zirconium orthogermanate (P4/nbm) (+1% (001) biaxial strain) was studied in rigid-ion Morse (force field), where its V/N equals 10.5 A^3/atom. In experiments on unstrained ZrGeO4 (I41/a), the volume is 10.41 Å³/atom (diffraction).
zirconium trisulphide (P2₁/m) (uniaxially strained by -0.75% along [001]) was studied in PET-OMat-S+D3(BJ) (machine-learned potential), where its V/N equals 20.0 A^3/atom.